compound, symmetry, system, functional, result, expt.
cristobalite-type boron orthophosphate, -, -, r2SCAN meta-GGA, cell volume per atom 10.5 Å3/atom, volume = 10.38 Å³/atom (diffraction)
Li2Cu5Zn5, "P3m1, trigonal", -, "r2SCAN, from the optical spectrum", intraband plasma frequency 7.82 eV, -
NbV3O10, "P2_1, monoclinic", -, r2SCAN+U, density 3.12 g cm⁻³; energy relative to the most stable decomposition products 21 meV/atom, -
Y5Ni4AuSnSb4, "I-4, tetragonal", temperature: 300, "Boltzmann equation in PET-MAD, on a structure that the potential relaxed and DFT didn't", "wave-like tunneling fraction of κL at room temperature from the Boltzmann transport equation with a machine learning potential 7.00 %; four-phonon scattering fraction for heat-carrying phonons at room temperature (BTE, MLIP) 4.0 %; phonon mean free path at 50% cumulative lattice thermal conductivity at room temperature (BTE, machine-learning potential) 33.7 nm; lattice thermal conductivity along the a axis at room temperature from the Boltzmann transport equation with a machine learning interatomic potential 2.69 W/mK; lattice thermal conductivity along the b axis at room temperature from the Boltzmann transport equation with a machine-learning potential 2.69 W/mK; c-axis lattice thermal conductivity at room temperature from the Boltzmann transport equation with a machine-learned potential 3.05 W/mK", -
ordered Hf0.5Ti0.5O2, "P2_1, monoclinic", -, r2SCAN meta-GGA, net magnetization 0.00 μ_B/atom, -
CuB3SeS3, "C2/m, monoclinic", -, r2SCAN meta-GGA, cell volume per atom 15.0 Å3/atom, -
Mg2Zr7O16, P-1, -, r2SCAN meta-GGA, net magnetization 0.00 μ_B/atom, -
MgP3Te, P21, -, HSE06 hybrid DFT, calculated direct band gap 0.89 eV; calculated band gap with SOC 0.89 eV, -
TiNi6Be2Ga3, "P4mm, tetragonal", -, r2SCAN meta-GGA, G 63 GPa; tensile modulus 170 GPa, -
K2InGaS4, C2/c, "gap: HSE06, wavelength: 193, period: 100, width: 30, height: 150", "Meep, on r2SCAN with the gap of HSE06", polarization contrast ratio of the wire grid at a wavelength of 193 nm 36.9 dB; TM transmittance of the wire grid at 193 nm 24 %, -
AgThNSe, "P4/nmm, tetragonal", -, r2SCAN meta-GGA, heat of formation -1.45 eV atom⁻¹, -
LiTiPtIn, "F-43m, cubic", "temperature: 600, carriers: holes, doping: 19", r2SCAN meta-GGA, AMSET p-type PF_best/PF_worst at 600 K and the optimal doping for the best axis 1.0; peak p-type ZT at 600 K with an assumed lattice thermal conductivity 2.49; hole deformation potential 0.8 eV; ε∞ (AMSET input) 19.9; total (electronic + ionic) dielectric constant passed to AMSET 29.5; effective PO phonon energy ħω_PO 26 meV, -
HgZn3S4, P-43m, carriers: electrons, "a model fitted to full electron-phonon transport (PBEsol, on bands fitted to HSE06's)", "maximum n-type power factor (direction-averaged, from a model fitted to full matrix elements) 4.1 μW/(cm K²)", -
RbBePO4, Pna21, -, r2SCAN meta-GGA, r2SCAN electronic dielectric constant 2.45, -
AgGe2SbTe4, "R-3m, rhombohedral", -, r2SCAN meta-GGA, heat of formation -0.04 eV atom⁻¹, -
Pd2InSb, "P4/mmm, tetragonal", (111) surface, DFT (PBEsol), vacuum work function 4.49 eV, -